Calculated properties

r2SCAN+rVV10 gives ordered Sn0.25Ge0.75 (Cm) a density of states within about 0.4 eV of the Fermi level of 0.059 states/eV per atom. r2SCAN meta-GGA gives ordered Sc2Se0.5S2.5 (Pm) a static dielectric constant of 16. DFT-LDA predicts that LiRb2TeF (P4/mmm) has a hole mass (harmonic mean over directions) of 0.436 m_e. PET-OMat-S (machine-learned potential) gives ordered ScTe0.5Se0.5 (R3m) a bulk modulus of 72 GPa. r2SCAN meta-GGA gives BaCaH2N2 (I41md) a formation energy of -0.7 eV/atom. HSE06 hybrid DFT gives Mo2PtB2 (Immm) a density of states within about 0.2 eV of the Fermi level of 0.338 states/eV per atom. r2SCAN+SOC predicts that Cu3SbTe4 (I-42m) (remark: doubtful: it includes the strain energy of another functional's geometry) has a formation energy of -0.1 eV/atom. HSE06 hybrid DFT predicts that YNbO4 (P2/c) (ε_[100] = -1.2%, uniaxial) has a theoretical smallest direct gap of 5.418 eV, an energy relative to the unstrained cell of 1.393 meV/atom and a uniaxial stress, positive in tension of -3.041 GPa. As measured, unstrained YNbO4 (C2/c) has an optical gap of 4.3 eV (luminescence excitation spectrum). PBEsol+SOC predicts that CsVTe2 (C2/c) has a largest spin moment on one atom of 1.976 μB and a largest orbital moment on one atom, in size of 0.011 μB. r2SCAN meta-GGA gives ZnCd3SeTe3 (R3m) a theoretical band gap of 0.6 eV. HSE06 hybrid DFT predicts that CaPtAl3 (I4mm) has a density of states within about 0.2 eV of the Fermi level of 0.351 states/eV per atom, a shear modulus (Hill average) of 37.07 GPa, a Young's modulus (Hill average) of 96.87 GPa, an elastic constant C11 of 129.7 GPa, an elastic constant C12 of 37.87 GPa and an elastic constant C13 of 72.13 GPa. DFT (PBEsol) gives ordered Sn0.25Si0.75 (Fmm2) a volume of 25 Å³/atom. r2SCAN meta-GGA predicts that BeZn3S4 (R3m) (ε_[1-100] = +0.8%, uniaxial) has a mean transverse strain of -0.221 %. MACE-MPA-0 (machine-learned potential) gives MoGeAs (P4/nmm) (remark: without LO-TO splitting) a highest zone-center phonon frequency of 252 cm-1. MACE-MPA-0 (machine-learned potential) predicts that Ca2SiO4 (P21/m) has a volume of 14 Å³/atom. In the lab, Ca2SiO4 (P21/c) shows a volume of 12.32 Å³/atom (diffraction). DFT-LDA predicts that Ga2AlAsSb2 (P3m1) (ε_[0001] = +0.75%, uniaxial) has a volume of 26 Å³/atom.